First-principles data

Q: What does DFT (r2SCAN) give for trigonal K2Ba3Ta2W2O15 (P-3m1, #164)?
A: The formation enthalpy is -2.92 eV atom⁻¹.

Q: What does DFT (r2SCAN) give for tetragonal Li2BaGeS4 (I-42m, #121)?
A: The net spin moment is 0.00 μB/atom.

Task: estimate the r2SCAN+U result for hexagonal CuAuAl2O4 (P-6m2, #187).
Answer: atomic volume 10.6 Å³ per atom

Task: estimate the DFT (r2SCAN) result for monoclinic MnFeSi2 (P2_1, #4).
Answer: elastic shear modulus 119 GPa and tensile modulus 295 GPa

Q: What does DFT (r2SCAN) give for alpha-Si3N4 (gap: HSE06, wavelength: 589, thickness: 500)?
A: The computed Kane energy at the minimum direct band gap is 0.03 eV.

Task: estimate the DFT (r2SCAN) result for tetragonal MnFe2CoAl4 (P4/mmm, #123).
Answer: net spin moment 0.21 μB/atom

Task: estimate the hybrid DFT (HSE06) result for cubic Ba2Pb (Fm-3m, #225).
Answer: formation enthalpy -0.62 eV atom⁻¹
As measured, Ba2Pb (Pnma) has a formation enthalpy of -201 kJ/mol.

Q: What does DFT (r2SCAN) give for the (110) surface of TlBaLaSc2Se2S4 (Cc)?
A: The E_surf is 0.48 J m-2.

Task: estimate the DFT (r2SCAN) result for trigonal Sr2CaTi3Pd6Sb6 (P3m1, #156).
Answer: elastic shear modulus 33 GPa and tensile modulus 88 GPa

Task: estimate the DFT (r2SCAN) result for TiTaW2 (Fm-3m).
Answer: calculated density 15.13 g/cm³, decomposition energy ΔE_d (compound minus competing phases) 99 meV per atom, cohesive energy per atom 7.13 eV atom⁻¹ and Fermi-level density of states 1.13 per eV per atom

Task: estimate the rev-vdW-DF2 result for rhombohedral Al2CS (R-3m, #166).
Answer: net spin moment 0.00 μB/atom

Q: What does DFT (r2SCAN) give for rhombohedral Pt5Al2O4 (R3m, #160)?
A: The computed energy band gap is 0.00 eV.

Task: estimate the r2SCAN+rVV10 result for w-BAs.
Answer: atomic volume 13.6 Å³ per atom
Experiment gives BAs (F-43m) a volume of 13.63 Å³/atom (diffraction).

Q: What does DFT (PBEsol) give for triclinic Rb4La2BiSbF16 (P1, #1)?
A: The calculated density is 5.25 g/cm³.

Task: estimate the r2SCAN+rVV10 result for orthorhombic Ag2Al (Cmcm, #63).
Answer: net spin moment 0.00 μB/atom

Task: estimate the r2SCAN, with independent particles result for orthorhombic Hf3CN (Fddd, #70).
Answer: k_film(193 nm) 1.49 and refractive index n of the film at 193 nm 2.21

Task: estimate the perturbation theory (r2SCAN) result for ZnWN2 (P63/mmc).
Answer: high-frequency dielectric constant used as input to AMSET 11.9

Q: What does DFT (r2SCAN) give for cubic Gd2Hf2O7 (Fd-3m, #227)?
A: The atomic volume is 13.3 Å³ per atom.

Task: estimate the DFT (r2SCAN) result for orthorhombic MnScGaS4 (Pnma, #62).
Answer: atomic volume 20.6 Å³ per atom

Q: What does DFT (r2SCAN) give for tetragonal TlAgGeTe3 (P4/mcc, #124)?
A: The elastic shear modulus is 7 GPa and the tensile modulus is 19 GPa.

Task: estimate the DFT (r2SCAN) result for half-Heusler LiMgP (F-43m).
Answer: ion-clamped dielectric constant (r²SCAN) 6.17

Task: estimate the DFT (r2SCAN) result for hexagonal Ba3Nb3O6(BO3)2 (P-62m, #189).
Answer: calculated density 5.39 g/cm³, decomposition energy ΔE_d (compound minus competing phases) 64 meV per atom, cohesive energy per atom 6.54 eV atom⁻¹ and Fermi-level density of states 0.10 per eV per atom

Q: What does DFT (r2SCAN) give for MgO (Fm-3m) (temperature: 300, grain: 20)?
A: The highest principal lattice thermal conductivity (LTC) at 300 K from an r2SCAN phonon BTE calculation is 58.26 W/mK, the κ_L (avg., isotopically pure, 300 K, r2SCAN-BTE) is 66.48 W/mK, the 4-phonon to total scattering rate ratio for heat-carrying modes (phonon BTE, r2SCAN, 300 K) is 10.1 %, the cutoff MFP giving half of the total lattice thermal conductivity at 300 K by the BTE with the r2SCAN meta-GGA is 43.5 nm, the κ_ph,a (300 K, r2SCAN BTE) is 58.26 W/mK and the component of the lattice thermal conductivity tensor along b at 300 K (DFT-r2SCAN, BTE) is 58.26 W/mK.
When it is measured, the thermal conductivity is 38 W/(m K) (polycrystal, 311 K, spectroscopically pure).

Task: estimate the DFT (r2SCAN) result for tetragonal Be2SiC2 (P-4m2, #115).
Answer: calculated density 2.87 g/cm³, decomposition energy ΔE_d (compound minus competing phases) 241 meV per atom and cohesive energy per atom 5.55 eV atom⁻¹

Q: What does Boltzmann equation in r2SCAN give for rhombohedral HgBe4Te4 (R3m, #160) (temperature: 300)?
A: The average lattice thermal conductivity at 300 K from the Boltzmann transport equation with r2SCAN is 12.73 W/mK, the lattice thermal conductivity along the least conductive direction at 300 K (r2SCAN) is 3.98 W/mK, the κ_L,max/κ_L,min (r2SCAN, 300 K) is 4.3, the mode-averaged phonon linewidth normalized by frequency at 300 K with the r2SCAN meta-GGA is 0.5 % and the off-diagonal share of the lattice thermal conductivity at 300 K from r2SCAN Boltzmann transport is 0.57 %.

Task: estimate the DFT (r2SCAN) result for monoclinic Ba3CaAlO4(AsO4) (Pc, #7).
Answer: calculated density 5.10 g/cm³, decomposition energy ΔE_d (compound minus competing phases) 41 meV per atom and cohesive energy per atom 5.50 eV atom⁻¹

Task: estimate the optB86b-vdW result for rhombohedral BiInS2 (R-3m, #166).
Answer: computed energy band gap 0.00 eV

Q: What does r2SCAN+U give for rhombohedral FeMoO3 (R-3, #148)?
A: The decomposition energy ΔE_d (compound minus competing phases) is 15 meV per atom.

Q: What does DFT (r2SCAN) give for orthorhombic AgSe (Pbca, #61)?
A: The calculated density is 6.74 g/cm³, the decomposition energy ΔE_d (compound minus competing phases) is 31 meV per atom and the cohesive energy per atom is 2.78 eV atom⁻¹.

Q: What does r2SCAN+rVV10 give for a (1 0 0)-oriented surface of triclinic (C2H6)(CH4)(HCl)2(PClF2) (P1, #1) (remark: perhaps lowered by a distortion)?
A: The E_surf is 0.09 J m-2.

Task: estimate the DFT (r2SCAN) result for the (111) surface of In8Hf2O15 (C2/c).
Answer: E_surf 0.58 J m-2

Task: estimate the r2SCANh result for orthorhombic LiSi2As3 (Cmc2_1, #36).
Answer: net spin moment 0.00 μB/atom